First-principles data

Q: What does PBE+D3 give for iridium triarsenide (IrAs3) [#204]?
A: The E_f is -0.41 eV per atom.

Task: estimate the vdW-DF-cx result for post-perovskite calcium iridate.
Answer: E_f -1.83 eV per atom

Experiment gives SbO2 (Pna21) a formation enthalpy of -907.5 kJ/mol for Sb2O4 (cervantite, 298.15 K).
Q: What does r2SCANh give for SbO2 [Pna21]?
A: The E_f is -1.49 eV per atom.

In the lab, Ag2 Y1 (I4/mmm) shows a formation enthalpy of -79.8 kJ/mol, or -0.2757 eV/atom (high-temperature direct synthesis calorimetry).
Q: What does BEEF-vdW, with its ensemble's spread give for Ag2 Y1 [#139]?
A: The E_f is -0.32 eV per atom.

Experimentally, FeF2 (P42/mnm) has a formation enthalpy of -711.3 kJ/mol (298 K).
Task: estimate the r2SCAN+D3 result for rutile-type iron(II) fluoride (remark: D3 may have made this false).
Answer: E_f -2.39 eV per atom

In experiments on VPt3 (I4/mmm), the formation enthalpy is -110 kJ/mol (direct synthesis calorimetry at 1473 K).
Q: What does r2SCAN+rVV10 give for TiAl3-type VPt3?
A: The E_f is -0.52 eV per atom.

Measurements on TlS (I4/mcm) find a formation enthalpy of -52.72 kJ/mol (298 K).
Task: estimate the r2SCAN+rVV10 result for tetragonal TlS [I4/mcm].
Answer: E_f -0.33 eV per atom

Experiment gives CaMg(CO3)2 (R-3) a formation enthalpy of -2333 kJ/mol (dolomite, 298.15 K).
Task: estimate the DFT-r2SCAN result for dolomite calcium magnesium carbonate [#148].
Answer: E_f -2.33 eV per atom